First-principles data

When MoFePSb in No. 6 is calculated with vdW-DF-C09, the density of states within about 0.2 eV of the Fermi level is 0.820 states/eV per atom, the spin polarisation near the Fermi level is -23.77 % and the largest spin moment on one atom is 0.778 μB. When BaScIr6Si4 in P6/mmm (at 12 GPa) is calculated with PET-OMat-S (machine-learned potential), the volume is 16 Å³ per atom. When rock-salt ScSb in Fm-3m is calculated with PBE, the density of states within about 0.2 eV of the Fermi level is 0.184 states/eV per atom, the mean Fermi velocity is 6.529 10⁵ m/s, the Drude plasma energy (mean over directions) is 2.842 eV and the resistivity times mean free path, ρλ (mean over directions) is 41.22 10⁻¹⁶ Ω m². When InGa2AlO6 in R3 (-0.5% uniaxial strain along [1-100]) is calculated with SCAN (remark: doubtful), the hole mass (harmonic mean over directions) is 1.747 m_e. When Mo2SSe2Te in No. 11 (+2.4% biaxial strain in the (001) plane) is calculated with r2SCAN+D3(BJ), the lattice constant a is 5.876 Å, the lattice constant b is 3.406 Å, the lattice constant c is 13.32 Å, the density is 6.353 g/cm³, the mean distance to the nearest neighbour is 2.508 Å and the shortest distance from Te to its first shell of neighbours is 2.724 Å. We ran LDA on TiSiC2 in R3m (+2.4% uniaxial strain along [0001]) and found that its volume is 11 Å³ per atom. We ran PET-OMat-S (machine-learned potential) on BeSc2P2Te in P-6m2 and found that its lowest optical phonon at the zone centre (negative if imaginary) is 67.18 cm⁻¹. When BaPd2PGe in P4mm is calculated with rVV10, the density of states within about 0.2 eV of the Fermi level is 0.421 states/eV per atom. We ran GW (G0W0@PBE) on In4TeSeS2 in No. 156 and found that its theoretical smallest direct gap is 0.807 eV. Experiment gives unstrained CuAgS (room-temperature orthorhombic (beta), Cmc21) a band gap of 0.9 eV (optical diffuse reflectance). When CuAgS in No. 63 (-1.2% uniaxial strain along [100]) is calculated with HSEsol, the theoretical smallest direct gap is 0.910 eV. In the lab, unstrained WO3 (P21/c) shows an electron mass of 0.9 m_e (298 K, approximate value). We ran PBE on monoclinic WO3 in P21/c (+1.5% biaxial strain in the (001) plane) (remark: doubtful) and found that its mean electron effective mass is 0.36 electron masses. When Ti3SrBa2O9 in No. 6 (+1.6% biaxial strain in the (001) plane) is calculated with PBE, the longest distance from Sr to its first shell of neighbours is 3.074 Å and the strain normal to the (001) plane is -2.308 %. When Ni3Sn2Bi2 in Cm (at 3 GPa) is calculated with PBEsol, the lattice constant a is 12.31 Å, the lattice constant b is 4.074 Å, the lattice constant c is 5.326 Å, the density is 10.71 g/cm³, the mean distance to the nearest neighbour is 2.597 Å and the shortest distance from Bi to its first shell of neighbours is 2.616 Å. When Pt5Ni3Ge2Si6 in Pm (+1.5% uniaxial strain along [100]) is calculated with PET-OMat-S (machine-learned potential), the energy relative to the unstrained cell is 1.642 meV/atom and the uniaxial stress, positive in tension is 2.344 GPa. When orthorhombic Sn2Ni3 (-2% biaxial strain in the (001) plane) is calculated with PBEsol, the longest distance from Ni to its first shell of neighbours is 2.880 Å and the strain normal to the (001) plane is 1.756 %. We ran HSE06@PBE on defect chalcopyrite ZnGa2S4 in I-4 and found that its theoretical smallest direct gap is 3.462 eV. We ran PBE on NbSiC2 in No. 186 (-2.4% uniaxial strain along [11-20], other dimensions held) and found that its density of states within about 0.2 eV of the Fermi level is 0.439 states/eV per atom, its energy relative to the unstrained cell is 8.413 meV/atom and its uniaxial stress, positive in tension is -9.082 GPa. In the lab, SnAg3 (Pmmn) shows a density of 9.93 g/cm³ (Cu3Ti type (oP8)) and a = 4.78, b = 5.968, c = 5.184 Å (diffraction, on the paper's own axes). We ran PBE on ε-SnAg3 and found that its density is 9.455 g/cm³, its mean distance to the nearest neighbour is 2.981 Å, its lattice constant a is 4.883 Å, its lattice constant b is 6.071 Å, its lattice constant c is 5.241 Å and its mean distance from the Ag site to its 12 nearest neighbours is 3.015 Å. When OsTaNa2O6 in No. 148 is calculated with CHGNet 0.3.0 (machine-learned potential), the elastic constant C44 is 45.68 GPa, the Poisson's ratio (Hill average) is 0.309, the longitudinal speed of sound in a polycrystal is 5.058 km/s, the transverse speed of sound in a polycrystal is 2.661 km/s and the elastic Debye temperature is 388.5 K. We ran PBE on Zn3S2Te in I-4m2 (-1.5% biaxial strain in the (001) plane) and found that its lattice constant a is 3.976 Å, its lattice constant c is 17.26 Å, its density is 4.721 g/cm³, its mean distance to the nearest neighbour is 2.420 Å, its shortest distance from Zn to its first shell of neighbours is 2.382 Å and its longest distance from Zn to its first shell of neighbours is 2.607 Å. We ran PBE on Al3In2P2As3 in No. 8 (+1.6% uniaxial strain along [001]) and found that its theoretical band gap is 1.0 eV. When MnBr2 (CdI2 type, P-3m1) at ambient pressure is measured, the ordered moment is 5 μB (for Mn). We ran r²SCAN on MnBr2 in C2/m (at 4.5 GPa) and found that its largest spin moment on one atom is 4.459 μB. When zinc-blende SnC is calculated with LDA, the volume is 16 Å³ per atom. We ran r²SCAN on ScLu2YO6 in No. 146 (+0.5% biaxial strain in the (11-20) plane) and found that its strain normal to the (11-20) plane is -0.310 %. We ran Stillinger-Weber (force field) on Hg2SSe in No. 115 (remark: without LO-TO splitting) and found that its highest zone-center phonon frequency is 338 cm⁻¹. We ran PBE on Pr2Cr17B3 in R-3m and found that its formation energy is 0.2 eV per atom. Experiment gives AlMn (Pm-3m) a = 2.98 Å (CsCl type). Experiment gives AlMn (τ (L1_0), P4/mmm) a density of 5.2 g/cm³. We ran PBEsol on AlMn in No. 221 and found that its density is 5.498 g/cm³, its mean distance to the nearest neighbour is 2.524 Å, its lattice constant a is 2.914 Å and its mean distance from the Mn site to its 8 nearest neighbours is 2.524 Å. In experiments on BaO2 (I4/mmm), the highest zone-centre phonon is 843 cm⁻¹ (powder, Raman). We ran PBE+D3(BJ) on tetragonal BaO2 (remark: without LO-TO splitting) and found that its highest zone-center phonon frequency is 882 cm⁻¹. We ran MACE-MPA-0 (machine-learned potential) on K4Cl3Br in No. 47 (remark: without LO-TO splitting) and found that its highest zone-center phonon frequency is 180 cm⁻¹. When CdHgSSe in No. 25 is calculated with PET-OMat-S (machine-learned potential), the lowest optical phonon at the zone centre (negative if imaginary) is 29.38 cm⁻¹. When Pb2TeSeO6 in No. 6 (-3% uniaxial strain along [010]) is calculated with PBEsol (remark: doubtful), the longest distance from O to its first shell of neighbours is 1.897 Å. Experimentally, unstrained Pt3Fe (Pm-3m) has an ordered moment of 3.3 μB (for Fe, neutron diffraction). When isoferroplatinum (Pt3Fe) (on the lattice of VPt3) is calculated with r²SCAN, the density of states within about 0.2 eV of the Fermi level is 0.741 states/eV per atom, the mean Fermi velocity is 4.245 10⁵ m/s, the spin polarisation near the Fermi level is -23.59 % and the largest spin moment on one atom is 3.522 μB.